Calculated properties

| Formula | Symmetry | Case | Functional | Remark | Result | measured |
|---|---|---|---|---|---|---|
| InGa2 | I4/mmm | +1% uniaxial strain along [100] | hybrid DFT (HSE06) | doubtful: differences from other cells or methods may come from unequal k-meshes, smearings or other settings | average volume per atom 21.3 Å^3/atom | - |
| Nb2Re2S7Te | Pm | - | HISS | - | calculated smallest direct gap 1.597 eV | - |
| TlMnBr3 | Pm-3m | on the lattice of TlMnCl3 | SCAN | - | net magnetization 0.00 μB per atom | - |
| WMo2TaO8 | P2/m | - | PET-MAD-S 1.6 (machine-learned potential) | without LO-TO splitting | maximum zone-center phonon frequency (no LO-TO splitting) 688 1/cm | - |
| Sb2O2Se | Immm | at 0.5 GPa | DFT (r2SCAN) | - | longest center-to-vertex distance in the Se coordination polyhedron 2.865 Å; relative change in volume ΔV/V_0 -0.591 % | - |
| Zr2MnS4 | Fd-3m | spins ferromagnetic | DFT (LDA) | doubtful: it includes the strain energy of another functional's geometry | heat of formation -1.37 eV per atom | - |
| Ge8S3Se4Te | P4/mmm | - | DFT (PBEsol) | - | reflectance at 589 nm 70.08 %; n at 589 nm 4.817; extinction coefficient k at 589 nm 5.528; n at 193 nm 1.267; extinction coefficient k at 193 nm 1.625 | - |
| Cr2PdTe6 | P-31m | at 2 GPa | DFT (PBEsol) | - | near-Fermi-level density of states (DOS, window half-width ≈ 0.2 eV) 0.423 states/eV per atom; spin polarisation in the vicinity of the Fermi level 37.40 %; maximum site-projected spin moment 2.602 Bohr magnetons; MAE (positive for easy axis) -0.072 meV atom⁻¹; MAE per unit volume (positive for easy-axis anisotropy) -0.491 MJ/m³; element-resolved orbital moment for the most magnetic element 0.016 Bohr magnetons | - |
| Rb2PuCl6 | P-3m1 | - | PET-OMat-S (machine-learned potential) | without LO-TO splitting | maximum zone-center phonon frequency (no LO-TO splitting) 285 1/cm | - |
| α-YC2 | - | - | r2SCAN+D3(BJ)+SOC | - | average volume per atom 13.8 Å^3/atom | volume = 13.95 Å³/atom (diffraction) |
| TaMnSe5 | P21/m | no spin | vdW-DF-cx | - | calculated energy band gap 0.00 eV | - |
| Mo16AgAu | C2/m | - | DFT (PBEsol) | - | near-Fermi-level density of states (DOS, window half-width ≈ 0.4 eV) 0.859 states/eV per atom; Voigt–Reuss–Hill shear modulus 68.92 GPa; E_Hill 189.6 GPa; Poisson's ratio from the Hill-averaged bulk and shear moduli 0.375; longitudinal sound velocity v_l (polycrystalline) 5.625 km/s; transverse elastic wave velocity in the polycrystal 2.514 km/s | - |
| Hf2FeMg | P4/mmm | - | DFT (LDA) | - | heat of formation -0.08 eV per atom | - |
| rutile VO2 | P42/mnm | +2.4% uniaxial strain along [110], other dimensions held | DFT (r2SCAN) | - | near-Fermi-level density of states (DOS, window half-width ≈ 0.2 eV) 0.473 states/eV per atom; spin polarisation in the vicinity of the Fermi level 100 %; maximum site-projected spin moment 1.172 Bohr magnetons; strain-induced change in total energy 8.118 meV atom⁻¹; applied uniaxial stress (σ > 0 for tension) 11.02 GPa | - |
| Sc3Au2Zn2In2 | Cm | - | hybrid DFT (HSE06) | - | near-Fermi-level density of states (DOS, window half-width ≈ 0.2 eV) 0.346 states/eV per atom | - |
| BaTiS4 | C2/c | -1% biaxial strain in the (100) plane | DFT (r2SCAN) | doubtful | direction-averaged hole mass m_h (harmonic mean) 1.106 m0 | - |
| WAlO4 | Immm | at 5 GPa | DFT (r2SCAN) | - | average volume per atom 10.0 Å^3/atom | WAlO4 (C2/m) at ambient pressure: volume = 9.78 Å³/atom (diffraction) |
| Ca5Pb4Al | P4/mmm | at 0.5 GPa | DFT (LDA) | - | near-Fermi-level density of states (DOS, window half-width ≈ 0.2 eV) 0.367 states/eV per atom | - |
| ZnCoS2 | P-4m2 | - | DFT (LDA) | - | average volume per atom 16.6 Å^3/atom | - |
| EuCo4P3 | P4/mmm | +2% biaxial strain in the (001) plane, other dimensions held | SevenNet-l3i5 (machine-learned potential) | - | strain-induced change in total energy 9.852 meV atom⁻¹; average in-plane normal stress (+ tensile, − compressive) 5.430 GPa | - |
| C12H12N2Te2 | P-1 | at 4 GPa | DFT (LDA) | - | calculated energy band gap 0.96 eV | - |
| SnHfMoS6 | P3m1 | at 2 GPa | optB86b-vdW | - | near-Fermi-level density of states (DOS, window half-width ≈ 0.2 eV) 0.209 states/eV per atom | - |
| In4GaB2P7 | Imm2 | on the lattice of In4GaB2As7 | HSEsol | - | calculated energy band gap 0.94 eV | - |
| BaCuNiF6 | C2 | - | DFT (PBEsol) | - | net magnetization 0.33 μB per atom | - |
| YLuCl2Br4 | C2 | - | SevenNet-l3i5+D3(BJ) (machine-learned potential) | - | heat of formation -2.21 eV per atom | - |
| VNi3Se4 | P-42m | - | PET-OMat-S (machine-learned potential) | - | average volume per atom 19.5 Å^3/atom | - |
| HfPdAg | I4mm | -1% uniaxial strain along [110] | optPBE-vdW | - | near-Fermi-level density of states (DOS, window half-width ≈ 0.2 eV) 0.398 states/eV per atom; average band velocity magnitude at E_F 5.138 10⁵ m/s; strain-induced change in total energy 1.245 meV atom⁻¹; applied uniaxial stress (σ > 0 for tension) -2.169 GPa | - |
| MgZn2O3 | I-4m2 | +2% biaxial strain in the (110) plane, other dimensions held | DFT (PBEsol) | doubtful | average ε_∞ 4.321; static refractive index n(0) averaged over directions 2.079 | - |
| PbGe7SeTe7 | Cm | - | DFT (r2SCAN) | - | volumetric mass density 6.113 g/cm³; ⟨d_NN⟩ 2.781 Å; cell parameter a 15.14 Å; cell length b 4.202 Å; lattice parameter c 14.59 Å; β angle of the conventional unit cell 98.75 degrees | - |
| Sr3Sb2O8 | R-3m | - | hybrid DFT (HSE06) | - | volumetric mass density 5.074 g/cm³; ⟨d_NN⟩ 2.003 Å; cell parameter a 5.976 Å; lattice parameter c 20.14 Å; ⟨d_NN⟩ (Sb site, 4-fold coordination) 1.873 Å | - |
| beta-PdCu | - | - | DFT (LDA) | - | elastic stiffness coefficient c44 107.1 GPa; Poisson's ratio from the Hill-averaged bulk and shear moduli 0.375 | - |
| Lu2Cu2SrPbS6 | Amm2 | - | MACE-MPA-0 (machine-learned potential) | - | heat of formation -1.40 eV per atom | - |